First-principles data

Formula; Space group; Case; Functional; Cell volume per atom [Å^3/atom]; expt.
Mg2PdZn; P4/mmm, tetragonal; uniaxial strain ∥ [110]: -2%; GGA-PBEsol; 16.2; -
ZrPtS4; P2/m, monoclinic; -3% (100) biaxial strain; PET-MAD-S 1.6+D3(BJ) (machine-learned potential); 20.1; -
BaSrSb4O12; P2/m, monoclinic; -; GGA-PBEsol; 15.1; -
PtNi3Ge2Si2; Pm; -0.5% biaxial strain in the (001) plane; GGA-PBE; 13.7; -
AgCuSn2; P3m1; -; GGA-PBEsol; 20.2; -
Ga2AlPAs2; I-4m2, tetragonal; -; GFN1-xTB (tight binding); 22.7; -
RbYCdN2; P-4m2, tetragonal; -; GGA-PBEsol; 22.7; -
SbInNi2O6; R3, rhombohedral; +3% (0001) biaxial strain; GGA-PBEsol; 11.2; -
ScTaO4; P-4m2, tetragonal; -; SevenNet-l3i5 (machine-learned potential); 10.8; -
MoSTe; R3m, rhombohedral; -3% (0001) biaxial strain; PET-OMAD-S+D3(BJ) (machine-learned potential); 18.4; -
Hg4SeS3; P-43m; -; GGA-PBEsol; 26.3; -
Hf3NbC4; Pm-3m; at 16 GPa; GGA-PBEsol; 11.3; -
Hg2SeS; P-4m2; -; r²SCAN; 27.9; -
HfTa3C4; Pm-3m, cubic; -; MACE-MPA-0 (machine-learned potential); 11.5; -
HgBe3S2Se2; Pmm2, orthorhombic; -; r²SCAN; 18.4; -
ordered InP0.5Sb0.5; P3m1, trigonal; -; PET-OMat-S (machine-learned potential); 31.4; -
LaLuO3; P3m1, trigonal; at p = 4 GPa; PET-OMat-S (machine-learned potential); 14.2; -
In2AlGaN4; P3m1; +0.8% uniaxial strain along [11-20]; SevenNet-l3i5 (machine-learned potential); 13.6; -
Y3AlO6; Cm, monoclinic; +1.2% (001) biaxial strain; PET-OMAD-S (machine-learned potential); 14.1; -
Sr; Im-3m; -; GGA-PBEsol; 51.2; Sr (Fm-3m): volume 56.32 Å³/atom (diffraction)
Ru6Ir; P-3m1, trigonal; -; SevenNet-0 (machine-learned potential); 14.1; -
ordered In0.5Al1.5O3; R3, rhombohedral; +0.75% (10-10) biaxial strain; MACE-MPA-0 (machine-learned potential); 9.8; -
TiPt7Si5Ge3; Pm, monoclinic; uniaxial strain ∥ [100]: +0.75%; PET-OMat-S (machine-learned potential); 16.0; -
Cu3AsS4; Pmn2_1, orthorhombic; +1% (001) biaxial strain; GGA-PBE; 18.9; unstrained Cu3AsS4 (Pmn21): volume 18.27 Å³/atom (diffraction)